## Mg4AgBi2Sb3 [Pm]
PET-OMAD-S (machine-learned potential) results
remark: without LO-TO splitting
highest-frequency Γ mode without LO–TO splitting: 247 cm⁻¹

## silver subfluoride (Ag2F) [P-3m1]
DFT (PBEsol) results
compression modulus: 114 GPa

## InP, (001) plane strained biaxially by -1%
GFN1-xTB (tight binding) results
volume per atom: 26.5 Å³/atom
lab value: unstrained InP (F-43m): volume 25.41 Å³/atom (diffraction)

## Ru2CuNi [Pmmm], (001) plane strained biaxially by +3%
DFT (PBEsol) results
maximum distance from Cu to its first-shell neighbors: 2.641 Å
lattice strain Δd/d_0 of the (001) planes: -3.398 %

## GaNbC2 [P6_3mc]
PET-OMAD-S (machine-learned potential) results
volume per atom: 13.3 Å³/atom

## KLaTi2O6 [I-42m]
r2SCAN meta-GGA results
computed lowest direct band-gap energy E_dir: 2.413 eV

## TaZrSi2O8 [Amm2], at a pressure of 1.5 GPa
r2SCAN meta-GGA results
remark: doubtful
N(E) within ~0.4 eV of E_F: 0.291 states/eV per atom

## GaAl2AsSb2 [Imm2], at a pressure of 1.5 GPa
PET-OMat-S (machine-learned potential) results
lowest Γ-point phonon frequency excluding acoustic modes (imaginary reported as negative): 61.23 cm⁻¹